DFT results

When tetragonal lanthanum dicarbide in I4/mcm is calculated with DFT (r2SCAN), the formation energy is 0.11 eV/atom. When LaC2 (I4/mmm) is measured, the formation enthalpy is -0.246 eV/atom (298 K).
We ran DFT (r2SCAN) on monoclinic Cd2TiSn2O8 in C2/m and found that its calculated band gap is 2.38 eV.
When trigonal TiNb2S6 in P3m1 is calculated with r2SCAN+rVV10, the bulk modulus is 48 GPa.
We ran DFT (r2SCAN) on rhombohedral silicon carbide in R3m and found that its shear modulus is 202 GPa and its Young's modulus is 468 GPa. In experiments on SiC (α, P63mc), the shear modulus is 165 GPa and the Young's modulus is 400 GPa (ceramic, sintered).
When Bi2S3 in Fddd is calculated with r2SCAN+rVV10, the volume is 28.1 Å³/atom. When Bi2S3 (Pnma) is measured, the volume is 25.35 Å³/atom (diffraction).
When orthorhombic Sc7O6N2 in Cmcm is calculated with DFT (r2SCAN), the density is 4.36 g/cm³, the energy above competing phases is 42 meV/atom, the cohesive energy is 6.80 eV/atom and the states at Fermi level is 0.22 per eV per atom.
We ran DFT (PBEsol) on the (111) face of orthorhombic Ti2TaO2N in Amm2 and found that its surface energy is 2.12 J/m2.
When triclinic N2H8ThW6S20Br14 in P-1 is calculated with HSE06+D3, the calculated band gap is 2.96 eV.
When monoclinic Pb5Bi21MnThTe20Se4S4 in Cm is calculated with r2SCAN+rVV10, the density is 7.85 g/cm³, the energy above competing phases is 61 meV/atom, the cohesive energy is 3.10 eV/atom and the states at Fermi level is 0.06 per eV per atom.
When the (001) face of tetragonal MnIr2Cu in P4/nmm (slab: large) is calculated with RPBE, the adsorption energy of H by RPBE is -0.07 eV.
We ran r2SCAN+rVV10 on orthorhombic AgScSnSe2S2 in Imma and found that its density is 4.99 g/cm³ and its cohesive energy is 4.19 eV/atom.
We ran r2SCAN+rVV10, against HSE06's band edges on interstitial H in In2GeTe6 in C2/c and found that its defect's deepest level, from the nearer band edge is 0.48 eV, its defect's donor level, below the conduction-band bottom is 0.77 eV, its defect's acceptor level, above the valence-band top is 0.48 eV and its formation energy of interstitial H⁺ at the valence-band top is 0.51 eV.
When cubic Hf3Os4Ga in Im-3m is calculated with DFT (r2SCAN), the calculated band gap is 0.00 eV.
When the (40-1) face of monoclinic Na2Co5O10 in C2/m is calculated with r2SCAN+U+rVV10, the surface energy is 1.08 J/m2.
We ran DFT (r2SCAN) on SiN in P63/mmc and found that its bulk modulus is 84 GPa.
We ran DFT (r2SCAN) on orthorhombic In2GaAlAs4 in P2221 and found that its magnetic moment is 0.00 μB/atom.
When cubic Mg7Fe2O9 in Fm-3m is calculated with r2SCAN+U, the volume is 9.5 Å³/atom.
When a neutral O vacancy in InNbO4 in P2/c (O-rich) is calculated with r2SCANh, the formation energy is 4.81 eV.
We ran r2SCAN+rVV10 on the (110) face of monoclinic Sn2Nb2O7 in C2/c and found that its surface energy is 0.83 J/m2.
We ran DFT (r2SCAN) on triclinic Sr5PbIr4O18 in P1 and found that its magnetic moment is 0.00 μB/atom.
We ran DFT (r2SCAN) on monoclinic KNaTiO2(O2) in Cc and found that its hole self-trapping energy is 1.30 eV and its depth of the self-trapped hole's level is 2.73 eV.
We ran r2SCAN+rVV10 on the (0001) face of rhombohedral AcO in R-3m and found that its surface energy is 0.62 J/m2.
We ran vdW-DF-cx on LaRu2Si in Cmcm and found that its formation energy is -0.55 eV/atom.
We ran hybrid DFT (HSE06) on tetragonal BeGaAlGeN4 in I-4 and found that its bulk modulus in HSE06 is 208 GPa, its shear modulus in HSE06 is 135 GPa and its Young's modulus in HSE06 is 334 GPa.